Simulation summary

| Compound | Space group | System | measured | Functional | Remark | Result |
|---|---|---|---|---|---|---|
| RuCo<sub>2</sub> (0001) | P-3m1, no. 164 | thickness t = 18.7 Å | - | DFT-LDA | - | total magnetic moment per atom 0.9 μ_B/atom |
| RuNiAl<sub>2</sub> (1 1 0) | P4/mmm, no. 123 | thickness t = 6.3 Å | - | GGA-PBE | - | WF 4.8 eV |
| Fe<sub>2</sub>Ni<sub>3</sub> (1 0 0) | C2/m, no. 12 | thickness t = 3.6 Å | - | GGA-PBEsol | - | WF 4.7 eV |
| AlBN<sub>2</sub> (11-20) | R3m, no. 160 | thickness t = 4.3 Å | - | HSE06@PBE | - | calculated band gap 2.4 eV |
| ordered Rb<sub>2</sub>S<sub>0.5</sub>Te<sub>0.5</sub> | R-3m, no. 166 | neutral vacancy on the S sublattice (V<sub>S</sub>), relative to the pure elements, supercell of 24 atoms | - | GGA-PBE | - | formation energy E<sub>f</sub> 3.6 eV |
| Sc<sub>2</sub>GaN<sub>3</sub> (1 0 0) | Cmc2<sub>1</sub>, no. 36 | thickness t = 16.1 Å | - | GGA-PBE | doubtful: it includes the strain energy of another functional's geometry | γ<sub>surf</sub> 1.4 J/m² |
| ordered Ga<sub>1.5</sub>Al<sub>0.5</sub>O<sub>3</sub> | Cm, no. 8 | Pb-on-Ga substitution (Pb<sub>Ga</sub>) (site 2 of 3), sublattice concentration 1/9 | - | GGA-PBE | - | a-axis length 12.40 Å; b lattice parameter 3.090 Å; c-axis length 5.998 Å; ⟨d<sub>NN</sub>⟩ (dopant site, 4-fold coordination) 2.171 Å; volume change per atom 5.089 % |
| B<sub>3</sub>As<sub>2</sub>Sb | Cm, no. 8 | - | - | GGA-PBE | - | a-axis length 6.096 Å; b lattice parameter 10.56 Å; c-axis length 6.096 Å |
| Ga4Al4P5As3 | Cm | neutral As-on-P antisite (site 1 of 5), 32-atom cell, from the pure elements | - | RPBE | doubtful: it includes the strain energy of another functional's geometry | formation energy E<sub>f</sub> 0.3 eV |
| MoW<sub>2</sub>Se<sub>3</sub>Te<sub>3</sub> | Cm, no. 8 | - | - | r²SCAN+D3(BJ) | - | mean interatomic distance between molybdenum and its 6 nearest neighbouring atoms 2.627 Å; mean interatomic distance between tungsten and its 6 nearest neighbouring atoms 2.626 Å |
| TiCoNi<sub>2</sub>Al<sub>2</sub> (0 1 0) | Amm2, no. 38 | thickness t = 8.1 Å | - | r²SCAN | - | calculated band gap 0.0 eV |
| wurtzite GaN | P63mc | neutral Ga vacancy, 36-atom cell | - | GGA-PBE | - | largest single-site spin moment (m<sub>max</sub>) 0.450 Bohr magnetons |
| hafnium trisulfide | P2<sub>1</sub>/m, no. 11 | atomically thin sheet, 2-layer slab | HfS3 (monoclinic ZrSe3-type, P21/m): smallest direct gap = 2.3 eV (nanostructure, UV-vis-NIR absorption) | PBE+D3(BJ) | - | calculated minimum direct band gap 1.126 eV |
| CoSbO<sub>4</sub> | I-4m2, no. 119 | - | - | MACE-MPA-0 (machine-learned potential) | - | volume 13 Å^3/atom |
| α-tin monosulfide | Pnma, no. 62 | atomically thin sheet, 3-layer slab | SnS (Pnma): optical gap = 1.41 eV (film, 4 layers, 1.8 nm, optical absorbance) | DFT-LDA | - | calculated band gap 1.1 eV |
| thallium tetrafluoroaluminate | I4/mcm, no. 140 | Si-on-Al substitution (Si<sub>Al</sub>), sublattice concentration 1/4 | - | DFT-LDA | doubtful | total spin moment m<sub>s</sub> of the cell 0.001 Bohr magnetons; largest single-site spin moment (m<sub>max</sub>) 0.000 Bohr magnetons |
| Fe<sub>2</sub>CoNi<sub>2</sub> | I4/mmm, no. 139 | Ga-on-Ni substitution (Ga<sub>Ni</sub>), sublattice concentration 1/10 | - | r²SCAN | - | DOS within ~0.4 eV of E<sub>F</sub> 0.780 states/eV per atom; spin polarization P close to the Fermi level -61.42 %; total spin moment m<sub>s</sub> of the cell 40.99 Bohr magnetons; largest single-site spin moment (m<sub>max</sub>) 2.849 Bohr magnetons |
| ZrPtSe<sub>3</sub>Te | P3m1, no. 156 | neutral vacancy on the Se sublattice (V<sub>Se</sub>) (site 2 of 3), relative to the pure elements, supercell of 24 atoms | - | LAK | doubtful: it includes the strain energy of another functional's geometry | formation energy E<sub>f</sub> 1.0 eV |
| cubic barium chloride (1 1 0) | Fm-3m, no. 225 | thickness t = 10.3 Å | - | HSEsol | - | electron affinity χ 1.3 eV |
| Ca<sub>2</sub>CuAl<sub>7</sub> | P4mm, no. 99 | neutral vacancy on the Ca sublattice (V<sub>Ca</sub>) (next to 12 Al and 4 Cu), relative to the pure elements, supercell of 40 atoms | - | r²SCAN | - | formation energy E<sub>f</sub> 3.1 eV |
| Al<sub>3</sub>InSb<sub>2</sub>As<sub>2</sub> | Cmm2, no. 35 | - | - | r²SCAN | - | hole effective mass (harmonic mean over directions) 0.200 m₀; enthalpy of mixing ΔH<sub>mix</sub> from the P-43m end members Al<sub>3</sub>InSb<sub>4</sub> and Al<sub>3</sub>InAs<sub>4</sub> 35.43 meV per atom |
| hafnium oxide (1 0 0) | P4<sub>2</sub>/nmc, no. 137 | thickness t = 7.1 Å | bulk HfO2 (amorphous): band gap = 5.7 eV (electron energy loss spectroscopy) | vdW-DF-cx | - | calculated band gap 3.7 eV |
| Li<sub>2</sub>Mg<sub>3</sub>As<sub>2</sub>Se | P4/mmm, no. 123 | neutral vacancy on the Se sublattice (V<sub>Se</sub>), simulation box of 32 atoms | - | GGA-PBEsol | - | DOS within ~0.4 eV of E<sub>F</sub> 0.219 states/eV per atom |
| TiMo (1 0 0) | Cmmm, no. 65 | thickness t = 7.9 Å | - | DFT-LDA | doubtful: it includes the strain energy of another functional's geometry | γ<sub>surf</sub> 2.8 J/m² |
| ordered BeTe<sub>0.75</sub>Se<sub>0.25</sub> | P-43m, no. 215 | As-on-Te substitution (As<sub>Te</sub>), sublattice concentration 1/12 | - | r²SCAN | - | a-axis length 5.507 Å; ⟨d<sub>NN</sub>⟩ (dopant site, 4-fold coordination) 2.229 Å; volume change per atom -1.917 % |
| indium antimonide | - | slab cut parallel to the (100) plane, thickness ≈ 8 Å, P substituted for the outermost Sb | - | GGA-PBE | - | WF 4.4 eV |
| Al<sub>4</sub>PAs<sub>2</sub>Sb (11-20) | R3m, no. 160 | thickness t = 4.1 Å | - | HSEsol | - | ionization potential 6.1 eV |
| Pb<sub>4</sub>Si<sub>4</sub>C<sub>5</sub>Ge<sub>3</sub> | Pm, no. 6 | - | - | GGA-PBEsol | - | volume 18 Å^3/atom |
| Sc<sub>2</sub>AlN<sub>3</sub> | C2/m, no. 12 | neutral H interstitial (H<sub>i</sub>), simulation box of 36 atoms | - | r²SCAN | - | calculated largest energy gap near the Fermi level 0.720 eV; calculated E<sub>gap</sub> (HOMO-LUMO) 0.000 eV |
| AlPSe<sub>4</sub> | C2, no. 5 | neutral vacancy on the Al sublattice (V<sub>Al</sub>), relative to the pure elements, supercell of 36 atoms | - | r²SCAN+D3(BJ) | - | formation energy E<sub>f</sub> 4.1 eV |
| NbSnS<sub>4</sub> | - | atomically thin sheet | - | HSE | doubtful: this k-mesh is coarse for a metal | WF 5.5 eV |
| TiCrSb<sub>2</sub> (10-10) | P-3m1, no. 164 | thickness t = 3.5 Å | - | GGA-PBEsol | doubtful | WF 4.7 eV |